First-principles data

formula	symmetry	system	lab value	functional	result
cubic perovskite CsHgCl3	-	+0.75% [110] uniaxial strain	-	PBEsol+D3	lowest optical-branch frequency at the BZ center (negative for an imaginary mode) 39.51 cm-1
ordered Sc0.25Al0.75N	Pm-3m, cubic	+2% [110] uniaxial strain	Sc0.25Al0.75N (alloy, wurtzite, P63mc): static permittivity 22 (film, along c, 300 K, capacitance-voltage)	DFT (PBEsol)	static dielectric constant 38
Ti2HfCN2	P3m1, trigonal	-	-	PET-OMAD-S (machine-learned potential)	lowest optical-branch frequency at the BZ center (negative for an imaginary mode) 144.9 cm-1
PtSe2 (platinum diselenide)	-	ultrathin sheet, +0.5% in-plane uniaxial strain perpendicular to the shortest lattice vector	-	r2SCAN meta-GGA	theoretical lowest direct bandgap 1.784 eV
MgBi2CrO6	R3, rhombohedral	-	-	r2SCAN meta-GGA	highest spin moment of any atom 2.540 μB
3C-germanium carbide	-	biaxially strained by +2% in the (001) plane, cell otherwise fixed	-	DFT (PBEsol)	mean nearest-neighbour distance 2.003 Å; shortest Ge–neighbor distance in the first coordination shell 2.003 Å; distance from Ge to its farthest first-shell neighbor 2.003 Å
HfTiC	R3m, rhombohedral	biaxial ε∥ = +0.5%, (10-10) plane	-	optB86b-vdW	DOS within ~0.2 eV of EF 0.599 states/eV per atom; mean carrier speed at the Fermi energy 3.171 10⁵ m/s
AgGaSSe	C2, monoclinic	atomic ordering with I212121 symmetry	-	PET-OMAD-S (machine-learned potential)	cell volume per atom 23 Å^3/atom
ZrGeO4 (zirconium germanate)	Cmmm, orthorhombic	under 1.5 GPa pressure	-	HSE06@PBE	theoretical lowest direct bandgap 3.262 eV
InGaAlSb3	Imm2, orthorhombic	-	-	MACE-MPA-0+D3(BJ) (machine-learned potential)	cell volume per atom 31 Å^3/atom
AlB2-type vanadium diboride	-	-	Young's modulus 510 GPa	DFT (PBEsol)	DOS within ~0.2 eV of EF 0.398 states/eV per atom; mean carrier speed at the Fermi energy 4.985 10⁵ m/s; polycrystalline shear modulus in the Voigt-Reuss-Hill approximation 256.9 GPa; Young's modulus E in the Hill approximation 599.4 GPa; elastic stiffness constant C11 713.4 GPa; elastic stiffness constant C12 125.6 GPa
MnCd4S5	P3m1, trigonal	-	-	DFT (PBE)	ΔHf -0.6 eV/atom